Calculated properties

Compound	Space group	experiment	Method	Volume [Å³/atom]
rhombohedral Al$_2$C	R$\bar{3}$m	-	DFT (r2SCAN)	12.3
tetragonal LaRu$_2$Sn$_2$	P4/nmm	-	DFT (r2SCAN)	22.1
rhombohedral AuCdIn	R$\bar{3}$m	-	DFT (r2SCAN)	23.2
LiCu2VO4	Pmn21	-	hybrid DFT (HSE06)	11.4
rhombohedral LiAg$_3$Sc$_4$S$_8$	R$\bar{3}$m	-	DFT (r2SCAN)	19.1
trigonal Al$_3$B$_{19}$N$_{16}$	P$\bar{3}$m1	-	DFT (r2SCAN)	10.1
orthorhombic Na$_2$VO$_3$	Cmc2$_1$	-	r²SCAN+U	12.2
hexagonal Hf$_4$GaSnC$_2$	P$\bar{6}$m2	-	DFT (PBEsol)	16.4
hexagonal Ba$_2$Pd	P6$_3$/mmc	-	DFT (r2SCAN)	45.5
rhombohedral La$_2$O$_3$	R$\bar{3}$c	La2O3 (Ia-3): volume = 18.62 Å³/atom (diffraction)	hybrid DFT (HSE06)	17.6
monoclinic SrYNiH$_5$	P2$_1$/m	-	DFT (r2SCAN)	11.1
rhombohedral TiGeCl$_6$	R3	-	r²SCAN+rVV10	24.4
tetragonal Lu$_2$Hf$_5$N$_8$	I4/mmm	-	DFT (r2SCAN)	12.6
monoclinic CaSnTe$_2$	C2/m	-	r²SCAN+rVV10	32.2
hexagonal KAl$_2$GeAs	P6$_3$mc	-	r²SCAN+rVV10	24.1
orthorhombic Co$_2$Ni	Pnma	-	DFT (r2SCAN)	10.6
tetragonal NaAlO$_2$	I$\bar{4}$2d	-	DFT (r2SCAN)	12.1
SrTh3Si8	P6/mmm	-	DFT (r2SCAN)	20.9
triclinic ScGa$_2$RhO$_6$	P$\bar{1}$	-	DFT (r2SCAN)	11.4
orthorhombic LiInO$_2$	Pna2$_1$	-	DFT (r2SCAN)	12.7
trigonal Ag$_3$Zn$_2$In	P$\bar{3}$m1	-	DFT (r2SCAN)	17.0
trigonal CoTe$_5$	P$\bar{3}$m1	-	r²SCAN+rVV10	27.1
trigonal Ge$_2$SbAsSe$_2$	P3m1	-	r²SCAN+rVV10	24.3
galena (PbS)	Fm-3m	volume = 25.86 Å³/atom (120 K, diffraction)	r²SCAN+rVV10	26.2
GeBr2	R-3m	GeBr2 (P21/c): volume = 30.49 Å³/atom (diffraction)	r²SCAN+D4	29.8
trigonal LiCaSc$_8$B$_8$O$_3$N$_3$	P3m1	-	DFT (PBEsol)	10.5
orthorhombic K$_3$CoO$_4$	Fmm2	-	r²SCAN+U	17.3
Y3Sb2Te3	I4/mmm	-	r²SCAN+rVV10	29.9
Tb5YN4	R-3m	-	DFT (r2SCAN)	18.7
rhombohedral Zr$_2$Al$_4$C$_5$	R$\bar{3}$m	Zr2Al4C5 (R3m): volume = 11.86 Å³/atom (diffraction)	vdW-DF-cx	12.0
rhombohedral AlO(OH)	R3m	AlO(OH) (Pnma): volume = 7.38 Å³/atom (diffraction)	DFT (r2SCAN)	7.9
orthorhombic K$_2$SnTe$_3$	Cmcm	K2SnTe3 (Cmce): volume = 36.01 Å³/atom (170 K, diffraction)	DFT (r2SCAN)	41.4